Within DFT (LDA), aluminium tantalate in #65 is found to have a computed energy band gap of 1.73 eV. Within RPBE, CHf$_{2}$Mo$_{2}$N in #65 is found to have a computed energy band gap of 0.00 eV. rocksalt barium selenide (+1.5% biaxial strain in the (001) plane, other dimensions held) was studied in DFT-PBE, where its computed energy band gap equals 1.99 eV. When unstrained BaSe (Fm-3m) is measured, the band gap is 3.7 eV. Within DFT-PBE, Ca2ZrTiO6 in R3m is found to have a computed energy band gap of 2.92 eV. β-NaFeO2-type zinc germanium nitride (+3% shear strain between [001] and [010]) was studied in DFT-PBE, where its computed energy band gap equals 1.90 eV. Measurements on ZnGeN2 (Pna21) find a band gap of 3.4 eV (vapor-liquid-solid grown, photoluminescence). Br$_{6}$Cs$_{3}$Lu in #225 (at 1.5 GPa) was studied in DFT (r2SCAN), where its computed energy band gap equals 5.02 eV. CaPbHfTiO6 in Pm (at 12 GPa) was studied in WC (remark: doubtful: the cells may differ in a second way, such as a distortion that only some of them made, so their differences needn't come from the stated change), where its computed energy band gap equals 2.13 eV. BaO$_{6}$Ru$_{2}$Sr in #38 (+3% shear strain between [001] and [010]) was studied in DFT-PBEsol, where its computed energy band gap equals 0.00 eV. Within hybrid DFT (HSE06), As$_{3}$Ga$_{2}$In$_{4}$P$_{3}$ in #8 (+3% biaxial strain in the (001) plane) (remark: doubtful: the step to a band edge, which was taken from another method's bands, may not hold here) is found to have a computed energy band gap of 0.64 eV. MgZnO2 in C2/m (+3% uniaxial strain along [010], other dimensions held) was studied in r2SCAN+D3(BJ)-ATM, where its computed energy band gap equals 2.57 eV. When MgZnO2 (alloy, P63mc) is measured, the band gap is 4.5 eV (film). Ge$_{3}$O$_{8}$Ti in #65 was studied in hybrid DFT (HSE06), where its computed energy band gap equals 1.68 eV. Within vdW-DF2, In2GaAl2Sb5 in Cm (-3% biaxial strain in the (001) plane) is found to have a computed energy band gap of 0.00 eV.